ordered AlP0.5As0.5 (P3m1, #156), -1.5% equibiaxial strain in (11-20) by PBEsol (remark: without LO-TO splitting) -> highest zone-center phonon 466 cm-1
thallium tetrafluoroaluminate (I4/mcm, #140) by PBEsol -> lattice constant a 5.095 Å, lattice constant c 12.72 Å, density 6.180 g/cm³, mean distance to the nearest neighbour 1.988 Å, shortest distance from F to its first shell of neighbours 1.786 Å, longest distance from F to its first shell of neighbours 1.833 Å [experimental value: a = 5.142, c = 12.807 Å (diffraction); TlAlF4 (tetragonal, P4/mmm): density 6.09 g/cm³]
strontium hafnium niobium oxide Sr3Hf2NbO9 (P4/mmm, #123) by MACE-MPA-0 (machine-learned potential) -> volume 14.0 Å³/atom
HfZrGeO6 (P3m1, #156) by PBE -> density 7.686 g/cm³, mean distance to the nearest neighbour 2.121 Å, lattice constant a 3.554 Å, lattice constant c 8.657 Å, mean distance from the Ge site to its 8 nearest neighbours 2.114 Å
Pt4SiGe3 (Pm), at 6 GPa by LDA -> density of states within about 0.2 eV of the Fermi level 0.239 states/eV per atom
barium copper chromium fluoride Ba2CuCrF8 (Fmmm, #69), +0.75% equibiaxial strain in (100) by PBE -> largest spin moment on one atom 3.451 μB, energy relative to the unstrained cell 0.336 meV/atom, mean in-plane stress, positive in tension 0.671 GPa
RhCo intermetallic (R-3m, #166) by r2SCAN -> magnetic moment 1.43 μB/atom
B2 ScAl (Pm-3m), -2.4% biaxial strain in the (001) plane by PET-OMAD-S (machine-learned potential) -> energy relative to the unstrained cell 3.744 meV/atom, mean in-plane stress, positive in tension -1.095 GPa
strontium lead zirconium oxide SrPbZr2O6 (I-42m, #121), -3% equibiaxial strain in (001) by PBEsol -> lattice constant a 5.580 Å, lattice constant c 8.515 Å, density 7.179 g/cm³, mean distance to the nearest neighbour 2.167 Å, shortest distance from Sr to its first shell of neighbours 2.523 Å, longest distance from Sr to its first shell of neighbours 2.790 Å
AuPd3In4 intermetallic (P3m1, #156) by MACE-MPA-0 (machine-learned potential) (remark: without LO-TO splitting) -> highest zone-center phonon 178 cm-1
lanthanum bismuth aluminum oxide LaBiAl2O6 (P4_2/mcm, #132) by LDA -> volume 10.5 Å³/atom
2H-silicon carbide, -1.5% equibiaxial strain in (0001) by rSCAN -> calculated smallest direct gap 4.692 eV [experimental value: unstrained SiC (cubic, F-43m): smallest direct gap 6.0 eV (300 K)]
ordered Ga0.5Al0.5As (P3m1, #156), +3.6% equibiaxial strain in (0001) by LAK -> hole mass (harmonic mean over directions) 0.208 m_e, energy relative to the unstrained cell 30.73 meV/atom, mean in-plane stress, positive in tension 5.340 GPa
1T-HfS2 (P-3m1), -3.6% biaxial strain in the (0001) plane, other dimensions held by PBE+D3(BJ) -> lowest optical phonon at the zone centre (negative if imaginary) 155.5 cm⁻¹, mean electronic relative permittivity 10.94, long-wavelength refractive index (mean over directions) 3.308 [experimental value: unstrained HfS2 (CdI2 type, P-3m1): electronic permittivity 6.2 (in the basal plane, 298 K, infrared reflectance); unstrained HfS2 (P-3m1): refractive index 2.49]
indium oxide (Pnma, #62) by HSE06@PBE -> calculated smallest direct gap 0.596 eV [experimental value: In2O3 (cubic bixbyite, Ia-3): band gap 2.7 eV (single crystal, photoemission)]
CuGaAsF (I2_12_12_1, #24) by PET-MAD-S 1.6 (machine-learned potential) (remark: without LO-TO splitting) -> highest zone-center phonon 419 cm-1
rutile magnesium fluoride by GW (G₀W₀@LDA) -> calculated smallest direct gap 11.77 eV [experimental value: band gap 12.2 eV]
half-Heusler TiNiSi by PBE (remark: doubtful) -> static dielectric constant 28.1
ordered Ba0.5Ca0.5TiO3 (Imm2, #44), (100) biaxial strain, ε_∥ = +2%, ε_⊥ = 0 by PBEsol -> electron effective mass 0.94 m_e
Al2CoCu intermetallic (P4/mmm, #123) by PBE -> density of states within about 0.2 eV of the Fermi level 0.483 states/eV per atom, mean Fermi velocity 4.375 10⁵ m/s
ordered CsBr0.5I0.5 (P4/mmm, #123) by PET-MAD-S 1.6+D3(BJ) (machine-learned potential) -> shear modulus (Hill average) 9.66 GPa, Young's modulus (Hill average) 23.46 GPa, elastic constant C11 28.36 GPa, elastic constant C12 5.94 GPa, elastic constant C13 6.39 GPa, elastic constant C33 28.67 GPa
ReMnPt4Ga2 intermetallic (R-3m, #166), pressure: 1.5 GPa by r2SCAN -> density of states within about 0.2 eV of the Fermi level 0.457 states/eV per atom, spin polarisation near the Fermi level 4.40 %
GaZn (P4/mmm) by LDA -> formation energy 0.09 eV/atom
RbO4Cl (F-43m, #216), -1.2% equibiaxial strain in (001) by PBE0@PBE -> calculated band gap 7.82 eV
GeSi7 (Cm), +1.2% biaxial strain in the (001) plane by PBEsol -> energy relative to the unstrained cell 3.283 meV/atom, mean in-plane stress, positive in tension 2.132 GPa
copper iron platinum fluoride CuFePt2F12 (P-1, #2) by PBE -> formation energy -1.55 eV/atom
MnNi intermetallic (R-3m, #166) by PBEsol (remark: doubtful) -> density of states within about 0.2 eV of the Fermi level 1.664 states/eV per atom, mean Fermi velocity 2.760 10⁵ m/s
AgNi intermetallic (P4/mmm, #123), +2.4% [001] uniaxial strain by LDA (VWN) -> density of states within about 0.2 eV of the Fermi level 1.486 states/eV per atom, mean Fermi velocity 2.522 10⁵ m/s, spin polarisation near the Fermi level -45.86 %, largest spin moment on one atom 0.238 μB
K2NaAsCl6 (Fm-3m, #225), pressure: 2 GPa by PBE+rVV10L -> calculated band gap 3.08 eV
MgO (Fm-3m), +3% biaxial strain in the (111) plane by r2SCAN -> energy relative to the unstrained cell 20.36 meV/atom, mean in-plane stress, positive in tension 11.09 GPa
lithium lutetium chloride Li2LuCl5 (I4/m, #87) by SevenNet-l3i5 (machine-learned potential) (remark: without LO-TO splitting) -> highest zone-center phonon 499 cm-1
ordered W0.5Mo0.5O2 (P2/c, #13), with the lattice vectors of WTiO4 by PBEsol -> density of states within about 0.4 eV of the Fermi level 0.386 states/eV per atom